DFT results

Crystal & Space group & Functional & Result & observed \\
\hline
BaCl₆PbSr & P3̄1c, No. 163 & r²SCAN+rVV10 & volume 34.0 Å³ per atom & - \\
As₂AuSr & Cmcm, No. 63 & DFT-r2SCAN & volume 23.6 Å³ per atom & - \\
CsCl-type ruthenium aluminide & - & DFT-r2SCAN & shear modulus 116 GPa; Young's modulus 297 GPa; Poisson ratio 0.28; density 8.02 g/cm³; hydrostatic bulk modulus 223 GPa; universal anisotropy index 0.16 & shear modulus 106 GPa (polycrystal, experimental column of Table 8), Young's modulus 267 GPa (B2), Poisson's ratio 0.28 (polycrystal, experimental column of Table 8), density 7.95 g/cm³ (B2), bulk modulus 208 GPa \\
BaMnGe & P4/nmm & DFT-r2SCAN & formation energy -0.54 eV per atom & - \\